Q: What does GW (G₀W₀@PBE) give for Na2S [P63/mmc, hexagonal]?
A: The theoretical E_g^dir is 3.150 eV.

When In0.5Al0.5P (zincblende random alloy, F-43m) is measured, the smallest direct gap is 2.6 eV (film, low-temperature optical absorption).
Q: What does GW (G₀W₀@PBE) give for InAlP2 [P-4m2] (-1% uniaxial strain along [001])?
A: The theoretical E_g is 2.29 eV.

Task: estimate the r²SCAN+D3(BJ) result for Na2HCl [R-3m, rhombohedral].
Answer: theoretical E_g^dir 4.631 eV

Q: What does HSE06@PBE give for Hf2Sn2SeS7 [P1] (+0.5% biaxial strain in the (001) plane) (remark: doubtful: the step to a band edge, which was taken from another method's bands, may not hold here)?
A: The theoretical E_g is 0.56 eV.

Q: What does PBEsol give for ErNbS4 [I-4m2, tetragonal]?
A: The E_form is -0.92 eV/atom.

Task: estimate the LAK result for ScPb2NbO6 [P4/mmm] (remark: doubtful).
Answer: reciprocal of the direction-averaged inverse hole effective mass 0.514 m_e

Q: What does rev-vdW-DF2 give for MoSeTe [P-6m2, hexagonal]?
A: The electron effective mass is 0.70 m_e.

Q: What does r2SCAN give for V2Se5 [I4/mmm, tetragonal] (at p = 6 GPa)?
A: The DOS near E_F (about ±0.2 eV) is 0.611 states/eV per atom.

Q: What does HSE06@PBE give for Na2TeO3 [Pma2, orthorhombic] (uniaxial strain ∥ [100]: +1.5%)?
A: The theoretical E_g is 3.64 eV.

In the lab, unstrained GaFeO3 (orthorhombic Pc2_1n, Pna21) shows a saturation moment per atom of 0.09 μB (ceramic, 5 K, vibrating sample magnetometry).
Task: estimate the optB88-vdW result for GaFeO3 [R32, rhombohedral] ((11-20) plane strained biaxially by +1.2%) (remark: not the ground state).
Answer: magnetic moment per atom 1.00 μB/atom

In experiments on Zr2N2S (P63/mmc), the optical gap is 2.9 eV (film, nanostructure, 99 nm, ellipsometry).
Q: What does LDA give for Zr2N2S [P63/mmc] (-1.5% uniaxial strain along [1-100])?
A: The theoretical E_g is 0.53 eV.

Task: estimate the PBEsol result for Mn2PI [P3m1, trigonal] (remark: not the ground state).
Answer: a 3.737 Å, c 7.517 Å, mass per unit volume 4.890 g/cm^3 and mean distance to the closest neighbouring atom 2.396 Å

Q: What does WC give for HfZr [P-6m2] (-4.5% biaxial strain in the (0001) plane)?
A: The DOS near E_F (about ±0.2 eV) is 1.050 states/eV per atom and the mean magnitude of the group velocity on the Fermi surface is 3.083 10⁵ m/s.

Q: What does LDA give for LiScIr4O8 [F-43m] (remark: doubtful)?
A: The reciprocal of the direction-averaged inverse hole effective mass is 7.888 m_e.

Q: What does SevenNet-0 (machine-learned potential) give for a 2D sheet of SnSe2 (remark: without LO-TO splitting)?
A: The highest optical phonon frequency at Γ is 189 cm^-1.

Task: estimate the PBEsol result for W3Fe [R-3m].
Answer: magnetic moment per atom 0.55 μB/atom

Q: What does HSE06 give for cubic PbTiO3 [Pm-3m] (at 5 GPa)?
A: The theoretical E_g^dir is 2.743 eV.

In experiments on Ga2O3 (C2/m), the band gap is 4.8 eV.
Q: What does GLLB-SC give for Ga2O3 [P3121, trigonal]?
A: The theoretical E_g is 4.15 eV.

Q: What does PBEsol give for In5AlP6 [Cm, monoclinic] (uniaxial strain ∥ [001]: -2%)?
A: The reciprocal of the direction-averaged inverse hole effective mass is 0.173 m_e, the E_strained − E_unstrained is 2.938 meV atom⁻¹ and the applied uniaxial stress (σ > 0 for tension) is -1.916 GPa.

Q: What does MS2 give for rock-salt CeS (remark: doubtful)?
A: The DOS near E_F (about ±0.2 eV) is 2.037 states/eV per atom.

Task: estimate the LDA result for CuRuRhNiAl4 [Pmm2, orthorhombic] (shear strain of +0.75% between the [100] and [010] directions).
Answer: DOS near E_F (about ±0.2 eV) 0.462 states/eV per atom

Q: What does PBE+D3 give for ordered Ge1.5Si1.5N4 [C2, monoclinic] ((001) plane strained biaxially by -3%)?
A: The theoretical E_g is 3.11 eV.

Q: What does LDA give for ordered W0.75Mo0.25O3 [P4/mmm, tetragonal] (remark: doubtful: it includes the strain energy of another functional's geometry)?
A: The E_form is -2.37 eV/atom.

When unstrained Cu2O (cuprite, Pn-3m) is measured, the highest zone-centre phonon is 605 cm⁻¹ (single crystal, infrared reflectance with Kramers-Kronig transformation).
Task: estimate the PBE+D3 result for Cu2O [Pn-3m, cubic] (uniaxial strain ∥ [111]: +1.5%) (remark: without LO-TO splitting).
Answer: highest optical phonon frequency at Γ 631 cm^-1

Task: estimate the PBE result for ordered In0.875Ga0.125 [Cmmm, orthorhombic] (uniaxial strain ∥ [100]: +0.75%).
Answer: volume per atom 26.5 Å³/atom

Q: What does PBE give for Pt3NiGe2Si2 [Pm, monoclinic] ((001) plane strained biaxially by -2.4%)?
A: The largest Ni–ligand distance in the first coordination shell is 2.981 Å and the out-of-plane strain ε_⊥ for the (001) orientation is 2.708 %.

Q: What does PBEsol give for a 2D sheet of In5GaSe6 (strained -0.75% along both in-plane axes) (remark: doubtful)?
A: The ionization potential (IP) is 6.01 eV.

Q: What does PBE+D3(BJ) give for Cs2CaH2Cl2 [P4/mmm]?
A: The softest optical mode frequency at q = 0 (negative if unstable) is 35.37 cm^-1, the mean high-frequency relative permittivity is 2.681, the mean long-wavelength refractive index is 1.637 and the birefringence Δn (n_e − n_o) is -0.101.

Task: estimate the HSE06@PBE result for Sr2Pb2O3S [Fmm2, orthorhombic] ((001) plane strained biaxially by +1.6%).
Answer: theoretical E_g 1.09 eV

Measurements on unstrained SrAu5 (P6/mmm) find a volume of 21.10 Å³/atom (diffraction).
Q: What does PBE give for SrAu5 [P6/mmm, hexagonal] (uniaxial strain ∥ [0001]: -1.5%)?
A: The volume per atom is 21.8 Å³/atom.

Task: estimate the MACE-MPA-0 (machine-learned potential) result for TaNiSi [F-43m, cubic].
Answer: E_form -0.36 eV/atom

In the lab, NiSi2 (C1 (CaF2 type), Fm-3m) at ambient pressure shows a density of 4.84 g/cm³. In the lab, NiSi2 (cubic, Fm-3m) at ambient pressure shows a = 5.406 Å.
Q: What does PBE give for CaF2-type NiSi2 (at p = 8 GPa)?
A: The a is 5.364 Å, the mass per unit volume is 4.945 g/cm^3, the mean distance to the closest neighbouring atom is 2.322 Å, the shortest bond length from Ni to its first coordination sphere is 2.322 Å, the largest Ni–ligand distance in the first coordination shell is 2.322 Å and the relative volume variation is -4.714 %.